* NiCuAl [I4mm], (110) surface, 8.2 Å film: DFT (PBEsol) E_vac − EF 4.90 eV
* Hf1 S4 V1 [C2/m, #12], 2D sheet, 2L: r2SCAN meta-GGA E_vac − EF 6.15 eV
* Pt, (111) film, about 9 Å thick, with Rh for the outermost Pt: DFT (PBE) E_vac − EF 5.20 eV
* MnP-type CrP [Pnma, #62], (001) slab, 8.9 Å slab: DFT (PBE) (remark: doubtful) E_vac − EF 4.95 eV
* Al3Ag [Pm-3m], (111) surface, 11.6 Å film: DFT (PBEsol) E_vac − EF 4.05 eV
* orthorhombic PtSi [Pnma], (100) surface, 11.2 Å film: DFT-LDA E_vac − EF 5.20 eV; vs measured: PtSi (Pnma): work function = 5.4 eV (300 K)
* rutile VO2 [P42/mnm], (001) surface, 4.3 Å film: rev-vdW-DF2 E_vac − EF 5.20 eV; vs measured: VO2 (P21/c): work function = 4.81 eV
* Ge1 Sb4 Se8 Sn1 [Cm, #8], 2D sheet, 2L: PBE+D3(BJ) (remark: doubtful) E_vac − EF 4.48 eV
* orthorhombic Mo2NiB2, (010) slab, 6.7 Å slab: DFT (PBEsol) E_vac − EF 5.05 eV
* Cu3Au-type Pt3Cd, (111) slab, 11.5 Å slab: r2SCAN+rVV10 E_vac − EF 5.07 eV
* Al1 Ni1 Y1 [P-62m, #189], (10-10) slab, 6.0 Å slab: DFT (PBE) E_vac − EF 2.92 eV
* Ru2Rh [C2/c], (001) surface, 8.5 Å film: DFT (PBE) E_vac − EF 5.21 eV
* fcc Sr, (001) slab, 18.0 Å slab: r2SCAN+D3(BJ) E_vac − EF 2.54 eV; vs measured: Sr (Fm-3m): work function = 2.74 eV (approximate, photoelectric threshold)
* Ga4 Ni3 [C2/m, #12], (001) slab, 4.6 Å slab: DFT (PBE) E_vac − EF 4.31 eV
* Mo1 Si6 W2 [C2/m, #12], (100) slab, 15.6 Å slab: RPBE E_vac − EF 4.35 eV
* Ag2 Al2 Cu1 [Immm, #71], (001) slab, 20.4 Å slab: revPBE+D3(BJ) E_vac − EF 4.08 eV
* Ni1 Pt1, film, in (110) orientation,, roughly 8 Å in thickness, a {100} face of the cubic parent, outermost platinum substituted with tin: DFT (PBEsol) E_vac − EF 4.34 eV
* Fe1 Ni1 [C2/m, #12], (001) slab, 8.5 Å slab: vdW-DF-C09 E_vac − EF 3.94 eV
* Al1 B3 Cr1 [Cm, #8], (010) slab, 8.8 Å slab: DFT (PBE) (remark: doubtful) E_vac − EF 4.33 eV
* Sb1 Te2 Tl1 [R-3m, #166], (11-20) slab, 11.2 Å slab: WC E_vac − EF 4.36 eV
* Fe3Co2Ni [P-3m1], (11-20) surface, 4.0 Å film: r2SCAN+rVV10 E_vac − EF 4.81 eV
* fcc Pd, (110) slab, 12.3 Å slab: DFT-LDA E_vac − EF 5.26 eV; vs measured: work function = 5.2 eV ((110) face)
* C, B substituting for C in a sheet, 1 in 32: DFT-LDA E_vac − EF 5.37 eV
* Ag2CuSn [Pm], (010) surface, 6.9 Å film: DFT (PBEsol) E_vac − EF 4.57 eV